Computed values

Within r²SCAN, Ba2PtAu (space group Amm2) is found to have a volume of 31.5 Å³/atom.
Within HSE, MgZr3N (space group Pmmm, no. 47) is found to have a volume of 19.0 Å³/atom.
Within r²SCAN, ordered Ba0.5Sr0.5Te (space group P4/mmm, no. 123) (at 3 GPa) is found to have a volume of 38.0 Å³/atom.
YScIn2N4 (space group R-3m, no. 166) was studied in r²SCAN, where its volume equals 12.8 Å³/atom.
Within LDA, PtAuAg2 (space group P-6m2) is found to have a volume of 15.8 Å³/atom.
Cu2GeS3 (space group Imm2) (-2.25% uniaxial strain along [010]) was studied in HSEsol, where its volume equals 17.8 Å³/atom.
When unstrained Hf3N4 (I-43d) is measured, the volume is 10.75 Å³/atom (diffraction). Within PET-OMAD-S (machine-learned potential), cubic Hf3N4 (space group I-43d, no. 220) (-1.5% uniaxial strain along [110]) is found to have a volume of 10.4 Å³/atom.
Heusler TiCo2Al (+3.6% biaxial strain in the (001) plane) was studied in GGA-PBEsol, where its volume equals 12.4 Å³/atom.
Within HSE, RbSrAs (space group P4/nmm, no. 129) is found to have a volume of 39.8 Å³/atom.
Within HSE, Rh5Pb (space group R32, no. 155) is found to have a volume of 14.9 Å³/atom.
ordered Cd0.5Hg0.5S (space group R3m, no. 160) was studied in r²SCAN, where its volume equals 25.7 Å³/atom.
Within GGA-PBEsol, CaPbSSe (space group R3m, no. 160) is found to have a volume of 25.7 Å³/atom.
Within optB88-vdW, Ba2PtAl2 (space group R-3m) is found to have a volume of 33.6 Å³/atom.
VCu3 (space group Pm-3m, no. 221) was studied in LDA, where its volume equals 11.8 Å³/atom.
Within SOGGA11, RbMgH2F (space group P4/mmm, no. 123) (+2.25% uniaxial strain along [110]) is found to have a volume of 16.7 Å³/atom.
Ti2MoRu (space group Fm-3m) was studied in r²SCAN, where its volume equals 15.0 Å³/atom.
Within LDA, Zr2TiSe3H3I3 (space group Cm, no. 8) is found to have a volume of 18.9 Å³/atom.
Within GGA-PBEsol, SrNiCuSi (space group R3m, no. 160) is found to have a volume of 18.5 Å³/atom.
Within AM05, SrMg2N2 (space group P-3m1, no. 164) (-1.5% uniaxial strain along [1-100]) is found to have a volume of 14.2 Å³/atom.
Within GGA-PBEsol, TaW2CN2 (space group Amm2, no. 38) is found to have a volume of 10.3 Å³/atom.
Zr6AlN (space group R-3, no. 148) was studied in r2SCAN+D3(BJ), where its volume equals 19.7 Å³/atom.
Cd2ZrN2 (space group P-3m1, no. 164) was studied in r²SCAN, where its volume equals 14.8 Å³/atom.
Within PET-MAD-S 1.6 (machine-learned potential), CsNaHgF6 (space group P3m1) is found to have a volume of 19.0 Å³/atom.
Within MACE-MPA-0+D3(BJ) (machine-learned potential), ordered Mg0.5Zn0.5O (space group R3m, no. 160) is found to have a volume of 12.0 Å³/atom.